DFT (r2SCAN) predicts that Rb6PdGe2 (R-3m) has a magnetization M of 0.00 Bohr magnetons per atom.

DFT (r2SCAN) predicts that an AgZr4N2(023) slab (Cmcm) has a surface energy γ of 1.78 J/m2.

DFT (PBEsol) predicts that Ti2CuGa (P4/mmm) has a mean atomic volume of 14.4 Å³ per atom.

hybrid DFT (HSE06) predicts that HfGeTe4 (Cmc2_1) has a calculated direct band gap of 0.87 eV and a calculated energy gap including spin-orbit interaction of 0.65 eV. In the lab, it shows a band gap of 0.6 eV (UV-vis-NIR absorption).

r²SCAN+rVV10 gives Hf4TlS8 (R-3m) a D_calc of 5.66 g/cc, an energy relative to competing phases of 16 meV per atom, a cohesive energy (E_coh) of 5.80 eV/atom and a density of states at the Fermi level of 0.32 per eV per atom.

DFT (LDA) predicts that a L12 Al3Sc(111) slab (Pm-3m) has a surface energy γ of 1.48 J/m2.

r²SCAN+U gives HfV2O6 (Pbcn) (element: O) an E_f(V_O) at the surface of 3.18 eV.

r²SCAN+rVV10 gives a WYB4(110) slab (Pbam) a surface energy γ of 2.97 J/m2.

G0W0@r²SCAN (with r²SCAN's spin-orbit coupling added) gives CdC2O2N2H6I2 (P-1) a minimum vertical band gap from one-shot GW with spin-orbit coupling of 5.06 eV and a calculated minimum direct gap minus fundamental gap from G0W0 with spin-orbit coupling of 0.06 eV.

the study of a defect (r²SCAN+rVV10, against HSE06's band edges) predicts that Ni_i in AlS (R3m) has a formation energy of the defect with the Fermi level at mid-gap, under growth conditions that favour it of 1.69 eV and an interstitial E_f at EF = Eg/2 (elemental chemical potential) of 0.08 eV.

DFT (r2SCAN) predicts that Al3NiSc3Si2 (P-62m) has an average formation energy E_f for a vacancy set of 1.59 eV.

r²SCAN+rVV10 gives a ZrLi2S3(001) slab (C2/m) (against: Si) (remark: about 1.3 eV more on a face of like energy) a VBM depth below vacuum (semi-local functional) of 4.55 eV and a semilocal electron affinity χ = E_vac − EC of 2.81 eV.

DFT (r2SCAN) gives a SnWTa2(100) slab (P4_2/mmc) a surface energy γ of 2.50 J/m2.

r²SCAN+rVV10 predicts that a PtZr3C(011) slab (Cmcm) has a surface energy γ of 2.11 J/m2.

DFT (r2SCAN) predicts that Chevrel-phase Mo3Se4 has a Wulff shape elongation of 1, a flatness of the crystal's equilibrium form of 1.05, a weighted surface energy of the Wulff shape of 0.311 J/m2 and an E_f of a 5 nm nanoparticle of -0.544 eV/atom.

DFT (r2SCAN) gives Sc3NaS4 (P6_3/mmc) a mean atomic volume of 18.9 Å³ per atom.

DFT (r2SCAN) predicts that Hf4CO (P2_1/c) has a magnetization M of 0.00 Bohr magnetons per atom.

DFT (r2SCAN) gives Pr2NiRu (P21/m) (remark: 4f moments left out) a magnetization M of 0.00 Bohr magnetons per atom.

r²SCAN+rVV10 predicts that a CO(210) slab (Pnma) has a surface energy γ of 0.05 J/m2.

DFT (r2SCAN) gives Pu6NpO12 (R-3) a highest magnetic moment on any atom of 4.10 μB, a μ0M of 1.26 T, a spin polarization ratio at the Fermi energy (absolute value) of 100 % and an energy by which FM order is favored over the best competing order of 10 meV per magnetic atom.

DFT (r2SCAN) gives a CoHfGe(112) slab (Pnma) a surface energy γ of 2.05 J/m2.

DFT (r2SCAN) gives Ir3CeB2 (P6/mmm) a mean atomic volume of 13.6 Å³ per atom. In the lab, Ir3CeB2 (P6/mmm) shows a volume of 13.48 Å³/atom (diffraction).

an estimate of Ce³⁺'s light (PBEsol ΔSCF and a learned potential's force constants) gives La2SF4 (R-3m) an estimated Ce³⁺ Stokes shift of 0.39 eV and an estimated spectral width of each of the two luminescence bands of trivalent cerium at 300 K of 245 meV.

DFT (r2SCAN) gives Ag3BO3 (R-3c) a D_calc of 6.66 g/cc, an energy relative to competing phases of -4 meV per atom and a cohesive energy (E_coh) of 4.34 eV/atom.